First-principles data

r2SCAN+rVV10 predicts that the (001) face of In3 Se1 Te2 [I4/mmm] has a surface energy γ of 0.32 J/m2. r2SCAN predicts that Ba7 Ca1 O8 [Fm-3m] has a density ρ of 5.75 g cm⁻³, an energy relative to the most stable decomposition products of 56 meV per atom and a crystal binding energy relative to isolated atoms of 5.20 eV/atom. r2SCAN predicts that Mg1 O6 Si1 Sm2 [P2_1/c] has a shear elastic modulus of 110 GPa and an E-modulus of 273 GPa. r2SCAN, against HSE06's band edges predicts that interstitial Ag in reidite (ZrSiO4) [I41/a] has a donor ionization energy of 0.55 eV, a deepest defect level measured from the nearest band edge of 1.78 eV and an acceptor transition level relative to the valence band maximum of 5.43 eV. r2SCAN gives Mg3 O16 V9 [P-4m2] a density ρ of 4.41 g cm⁻³, an energy relative to the most stable decomposition products of 5 meV per atom and a crystal binding energy relative to isolated atoms of 6.02 eV/atom. r2SCAN+rVV10 gives delafossite AgAlO2 [R-3m] a calculated E_gap of 1.87 eV. As measured, it has a band gap of 3.2 eV (3-layer polytype, powder, diffuse reflectance). r2SCAN predicts that the (10-10) surface of La3MnAlS7 [P63] has an ionization potential of 4.82 eV. r2SCAN predicts that the (213) face of Cu1 Mn1 S2 [I-42d] has a surface energy γ of 0.62 J/m2. DD-RSH-CAM with spin-orbit coupling gives Hf1 S6 Sn2 [P-31m] a calculated DD-RSH-CAM minimum direct gap minus fundamental gap of 0.24 eV. r2SCAN predicts that CaMgTeSe [P21/m] has an electronic dielectric permittivity εel (r2SCAN meta-GGA) of 6.11. r2SCAN gives P6 Pt4 Sr1 [P2_1/c] a density ρ of 9.03 g cm⁻³, an energy relative to the most stable decomposition products of 120 meV per atom, a crystal binding energy relative to isolated atoms of 4.89 eV/atom and a density of states at the Fermi energy of 0.16 per eV per atom. r2SCAN gives the (100) face of Ca1 N2 Ti1 [P4/nmm] a surface energy γ of 1.28 J/m2. r2SCAN predicts that Ga5 O15 Sc3 Ti1 Zn1 [C2/m] has a volume per atom of 11.4 Å^3/atom. r2SCAN gives FeRu2OsGeSi3 [P21] (remark: the magnetic order is undecided) a magnetic moment per atom of 0.25 μB/atom. r2SCAN gives Hg3 Ir3 Sc4 [P4/mmm] a volume per atom of 18.9 Å^3/atom. r2SCAN gives Al1 B2 Ga1 O6 [R-3] a compression modulus of 221 GPa. G0W0 with spin-orbit coupling gives As2 In5 Mg2 P8 Si2 Tl1 [P-42_1m] a calculated E_gap of 1.15 eV. r2SCAN gives the (102) face of Ge15 Si8 Sn1 [P-42m] (remark: may be polar) a surface energy γ of 1.27 J/m2. r2SCAN gives the (10-1) face of C3 Hf1 Zr2 [C2/m] an E_vac − EF of 4.07 eV. r2SCAN gives the (10-1) surface of AlV3O9 [C2/c] a surface energy γ of 0.58 J/m2. PBEsol predicts that the (0001) face of Cu3 Li1 Pt5 [P-3m1] has an E_vac − EF of 5.76 eV. HSE06 gives Cu2 Pb6 S7 [R-3] a calculated Eg^dir of 1.35 eV. r2SCAN gives silica (SiO2) [R-3m] an E_form of -2.99 eV/atom. Experiment gives SiO2 (alpha, P3121) a formation enthalpy of -910.94 kJ/mol (298 K). r2SCAN predicts that La11AgAl6B60 [P4/mmm] has a shear elastic modulus of 120 GPa and an E-modulus of 288 GPa. r2SCAN predicts that the (201) surface of B20 PtAl [P213] has an E_vac − EF of 4.93 eV. HSE06 gives Cl1 Ga1 S2 Zn1 [P-3m1] a calculated E_gap of 0.43 eV. r2SCAN gives F6 Ge1 Sn1 [R-3] (without spin polarization) a volume per atom of 15.4 Å^3/atom. r2SCAN+rVV10 gives the (11-20) surface of BeCO3 [R-3] a surface energy γ of 0.63 J/m2. r2SCAN+rVV10 predicts that Ge1 Pt1 Sr2 [Amm2] has a shear elastic modulus of 17 GPa and an E-modulus of 46 GPa. r2SCAN gives the (20-21) face of C3 Nb2 W1 [P-62m] a surface energy γ of 2.68 J/m2. r2SCAN predicts that the (001) face of B5 C2 N5 [P-1] has a surface energy γ of 0.05 J/m2. r2SCAN gives the (102) face of Ge6 Pt11 [P-4m2] a surface energy γ of 1.22 J/m2.